| formula | symmetry | case | experimental value | method | remark | result |
|---|---|---|---|---|---|---|
| ZnSbAs | P3m1 | lattice parameters set to HgSbAs values | - | DFT (r2SCAN) | doubtful | average Fermi velocity 7.778 10⁵ m/s |
| SnMn3Sc8N2 | Amm2 | - | - | PET-OMat-S (machine-learned potential) | without LO-TO splitting | maximum zone-center phonon frequency (no LO-TO splitting) 531 cm^-1 |
| C4H12P10S8 | P-1 | pressure: 2 GPa | - | HSEsol | - | theoretical VBM–CBM gap 0.79 eV |
| lithium aluminum disulfide | R-3m | - | - | WC | - | hole eff. mass (directional harmonic avg.) 0.764 m_0 |
| barium hexafluorostannate | Fm-3m | - | - | hybrid DFT (HSE06) | - | cell length a 9.120 Å; D_calc 3.240 g/cm^3; average distance from each atom to its closest neighbor 2.051 Å; shortest Sn–neighbor distance in the first coordination shell 1.975 Å; distance from tin to the furthest atom in its first coordination sphere 1.975 Å |
| Zr2WNbS8 | P3m1 | pressure: 0.5 GPa | - | r2SCAN+D3(BJ)-ATM | - | mean atomic volume 20.5 Å³/atom |
| TaNiCo4 | F-43m | - | - | DFT (r2SCAN) | doubtful | Voigt–Reuss–Hill shear modulus 80.85 GPa; Young's modulus (Voigt–Reuss–Hill average) 215.4 GPa; elastic stiffness coefficient c11 308.7 GPa; elastic stiffness coefficient c12 165.8 GPa; elastic stiffness coefficient c44 87.82 GPa; isotropic Poisson ratio (VRH) 0.332 |
| Sr2ZrPd3Sb4 | P-4m2 | - | - | MACE-MPA-0 (machine-learned potential) | - | formation energy per atom -0.78 eV/atom |
| PtPd2C2 | C2 | lattice parameters set to Pd2PtB2 values | - | mBEEF | - | N(E) within ~0.2 eV of E_F 0.384 states/eV per atom |
| scandium oxide | Pbca | +1.2% (100) biaxial strain | unstrained Sc2O3 (Ia-3): volume 11.89 Å³/atom (296 K, diffraction) | DFT-PBEsol | - | mean atomic volume 11.5 Å³/atom |
| SnCuSr | P63/mmc | - | - | r2SCAN+SOC | - | formation energy per atom -0.45 eV/atom |
| Nb6PbS16 | Amm2 | pressure: 2 GPa | - | hybrid DFT (HSE06) | - | theoretical VBM–CBM gap 0.00 eV |
| BiO2 | C2/c | +1% biaxial strain in the (001) plane | unstrained BiO2 (C2/c): volume 13.98 Å³/atom (diffraction) | DFT-PBEsol | - | mean atomic volume 14.2 Å³/atom |
| MgZrCoIn | F-43m | on the lattice of MgZrIrIn | - | optB86b-vdW | - | average electron effective mass 1.28 m_0 |
| VZrHfSe6 | P312 | - | - | rev-vdW-DF2 | - | formation energy per atom -1.09 eV/atom |
| famatinite-type Cu3AsSe4 | - | - | band gap 0.88 eV (298 K) | hybrid DFT (HSE06) | - | theoretical VBM–CBM gap 0.00 eV |
| PtCu | C2 | -1.2% biaxial strain in the (100) plane | - | EAM (force field) | - | mean atomic volume 12.6 Å³/atom |
| Ni4CoMn3 | P4/mmm | +1.5% (001) biaxial strain | - | MEAM (force field) | - | strain energy 3.060 meV atom⁻¹; mean in-plane stress σ_∥ (positive = tensile) 2.762 GPa |
| CdLiLaAs2 | P3m1 | - | - | PET-OMAD-S (machine-learned potential) | - | mean atomic volume 23.2 Å³/atom |
| Sc4SbTe2Se | I4/mmm | - | - | DFT (r2SCAN) | - | mean atomic volume 24.4 Å³/atom |
| Y2Ni3AlGe4 | P-4m2 | - | - | DFT-PBEsol | - | Voigt–Reuss–Hill shear modulus 50.04 GPa; Young's modulus (Voigt–Reuss–Hill average) 132.3 GPa; elastic stiffness coefficient c11 187.5 GPa; elastic stiffness coefficient c12 63.91 GPa; elastic stiffness coefficient c13 111.9 GPa; elastic stiffness coefficient c33 172.2 GPa |
| Co2CrGaO6 | R3 | - | - | HSE03 | - | net spin moment 0.30 Bohr magnetons per atom |
| W2Co3Al3 | P4mm | - | - | PBEsol+DMFT | - | long-time d-shell moment in the paramagnet (maximum over sites) 0.293 μB; largest instantaneous d-shell moment m_inst 1.479 μB; quasiparticle mass enhancement factor m*/m_b 1.358 |
| beta-lead dioxide | P42/mnm | - | optical gap 1.7 eV (β) | SCAN+rVV10 | - | theoretical VBM–CBM gap 0.00 eV |